Computed values

cubic MoPbO3
functional: GGA-PBE
DOS within ~0.4 eV of E_F: 0.439 states/eV per atom

Cd4Se3Te [Pmm2], in the Hg4Se3Te lattice
functional: PET-MAD-S 1.6 (machine-learned potential)
isotropic shear modulus μ (Hill approximation): 14.74 GPa
VRH Young's modulus: 39.30 GPa
Poisson's ratio (Voigt–Reuss–Hill average): 0.333
polycrystalline longitudinal sound velocity: 3.297 km/s
aggregate shear-wave velocity V_S: 1.649 km/s
Debye temperature (elastic): 175.0 K

AlB5N6 [P3m1], -1% axial strain in the [1-100] direction
functional: GGA-PBE
calculated bandgap: 3.15 eV

LiAuTa2O6 [R3]
functional: GGA-PBE
calculated bandgap: 1.42 eV

NaLiNb2O6 [R3], +1.6% biaxial strain in the (11-20) plane
functional: revPBE
remark: doubtful
orientationally averaged effective hole mass (harmonic average): 2.746 m_e

RbBr [Pm-3m], -2% biaxial strain in the (001) plane
functional: HSE06@PBE
calculated minimum direct band gap: 5.861 eV
expt.: unstrained RbBr (Fm-3m): band gap = 7.2 eV

CdSnO3 [C2/m], -3% biaxial strain in the (010) plane
functional: GGA-PBE
calculated bandgap: 0.46 eV
expt.: unstrained CdSnO3 (Pnma): band gap = 3.0 eV (powder)

Bi2Sn2Pb4O13 [Imm2]
functional: GGA-PBEsol
formation enthalpy: -1.31 eV atom⁻¹